Calculated properties

4BS (Pb₅SO₈) (ε_biax = -2% in the (001) plane) was studied in HSEsol+SOC, where its calculated minimum vertical band gap equals 3.141 eV.
Within GW (G0W0 from HSE06), Cs₂SnCl₃Br (#107) is found to have a calculated minimum vertical band gap of 3.128 eV.
Within TASK, Hg₃Cd₃SSe₅ (#156) is found to have a calculated minimum vertical band gap of 0.721 eV.
RaPtCl₆ (#166) (ε_biax = +1.5% in the (0001) plane) was studied in HSE06, where its calculated minimum vertical band gap equals 3.088 eV, its median photon energy of the optical transitions equals 8.938 eV, its E(ε) − E(0) equals 0.231 meV/atom and its average in-plane stress (tensile positive) equals 0.223 GPa.
TlZn2I5 (C2) (on the lattice of CsZn2I5) was studied in SCAN, where its calculated minimum vertical band gap equals 3.370 eV.
BaCu₂SiSe₄ (#23) was studied in HSE06, where its calculated minimum vertical band gap equals 1.746 eV. In experiments on BaCu2SiSe4 (P3221), the band gap is 2.62 eV (powder).
C₈H₁₀N₂O₃ (#9) (P = 8 GPa) was studied in DD-r2SCANH, where its calculated minimum vertical band gap equals 4.191 eV.
Within GW (G0W0 from r2SCAN), Mg₄ZnS₅ (#160) (ε_[112̄0] = -1.5%, uniaxial) is found to have a calculated minimum vertical band gap of 4.433 eV.